First-principles data

## Ta₃Cr [P4/mmm, No. 123], under biaxial strain of +2% in the (100) plane
MS1 results
density of states within about 0.2 eV of the Fermi level: 1.093 states/eV per atom
mean Fermi velocity: 4.527 10⁵ m/s
energy relative to the unstrained cell: 9.481 meV/atom
mean in-plane stress, positive in tension: 5.076 GPa

## Cu4Zr2Se3S3 [Cm]
SG4 results
energy of mixing from Cu2ZrS3 and Cu2ZrSe3 in the C2/m structure: 9.258 meV/atom

## Ti₂Ir₂BiSb [P4̄m2, No. 115]
SCAN+rVV10 results
remark: doubtful
mean electron mass: 0.71 m_e

## Au2InSnSb2 [R3m]
optB88-vdW results
volume: 26.4 Å³/atom

## Ti2N2O [Cmc21]
PBEsol results
static permittivity: 11.8

## rutile titania [P4₂/mnm, No. 136]
HISS results
computed band gap: 4.10 eV
experiment: band gap = 3.1 eV (rutile)

## WSn [P6/mmm, No. 191], using the VSn cell parameters
r2SCAN results
density of states within about 0.2 eV of the Fermi level: 0.469 states/eV per atom
Drude plasma energy (mean over directions): 5.248 eV
Drude plasma energy (in the basal plane): 4.504 eV
Drude plasma energy (along c): 6.486 eV
resistivity times mean free path, ρλ (mean over directions): 12.02 10⁻¹⁶ Ω m²
resistivity times mean free path, ρλ (in the basal plane): 15.60 10⁻¹⁶ Ω m²

## Zr₃In [P6₃/mmc, No. 194]
MS1 results
density of states within about 0.2 eV of the Fermi level: 0.904 states/eV per atom

## As₃P [P1̄, No. 2]
PET-OMAD-S+D3(BJ) (machine-learned potential) results
volume: 19.4 Å³/atom

## In₃SbSe₂ [Immm, No. 71], at p = 0.5 GPa
HSE06 results
volume: 25.9 Å³/atom

## WV [Pm3̄m, No. 221]
r2SCAN results
energy of formation: -0.08 eV/atom

## NbS₂ (niobium disulphide) [R3̄m, No. 166], at p = 0.5 GPa
r²SCAN+D3(BJ) results
remark: without LO-TO splitting
top optical phonon: 404 cm-1
experiment: NbS2 (3-layer polytype, R3m) at ambient pressure: highest zone-centre phonon = 450 cm⁻¹ (Raman spectroscopy)

## InGaAl₂SbAs₃ [Cm, No. 8]
LDA results
energy of formation: -0.30 eV/atom

## Ti2ZrNi4Sb4 [I-42m]
PBEsol results
mean electron mass: 1.36 m_e

## Hf₂PtSe₃STe₂ [Cm, No. 8], (001)-plane biaxial strain: +3%, cell clamped out of plane
SevenNet-l3i5+D3(BJ) (machine-learned potential) results
energy relative to the unstrained cell: 14.01 meV/atom
mean in-plane stress, positive in tension: 2.903 GPa

## Al₂Se₃ (aluminium selenide) [Cc, No. 9], under biaxial strain of -1% in the (001) plane
r2SCAN results
longest distance from Al to its first shell of neighbours: 2.449 Å
strain normal to the (001) plane: 0.358 %

## La₄PAsSb₂ [P2/m, No. 10]
PBEsol results
energy of formation: -1.38 eV/atom

## Ba2PbS3 [P-3m1]
PBEsol results
remark: without LO-TO splitting
top optical phonon: 235 cm-1

## K₂Be₂PAs [P6̄m2, No. 187]
PBEsol results
remark: doubtful
static permittivity: 9.8

## IrRh2Pt [I4/mmm]
PBEsol results
energy of formation: -0.02 eV/atom

## BaCu₂P₄ [Fddd, No. 70]
HSE06 results
lowest optical phonon at the zone centre (negative if imaginary): 24.79 cm⁻¹

## Au5Ni [P4/mmm], on the lattice of Pt5Ni
OFR2 results
density of states within about 0.2 eV of the Fermi level: 0.425 states/eV per atom

## Zr₂AgGa [P4/mmm, No. 123]
HSE06 results
computed band gap: 0.00 eV

## BaIn₂H₂ [P3̄m1, No. 164]
r2SCAN results
energy of formation: -0.49 eV/atom